Calculated properties

Crystal, Symmetry, System, Method, Remark, Result, experiment
CaGa2Si2, P6_3/mmc, -, HSE06 hybrid DFT, doubtful, N(E) within ~0.2 eV of EF 0.298 states/eV per atom, -
Lu2B3C, Imm2, -, r2SCAN meta-GGA, -, crystallographic density Dx 10.45 g/cm³; average nearest-neighbor distance 2.042 Å; cell parameter a 3.112 Å; b 7.472 Å; c lattice constant 5.391 Å; Lu-site bond length averaged over the 12 nearest neighbours 2.592 Å, -
magnesium sulfide, Pmmn, -, PET-OMAD-S (machine-learned potential), without LO-TO splitting, top zone-centre optical mode 416 cm^-1, MgS (Fm-3m): highest zone-centre phonon = 240 cm⁻¹ (infrared spectroscopy)
ordered Sn0.375Ge0.625, Cm, +3% biaxial strain in the (001) plane, MACE-MPA-0 (machine-learned potential), -, energy relative to the unstrained structure 12.23 meV per atom; half-trace of the in-plane stress tensor (compression negative) 2.261 GPa, -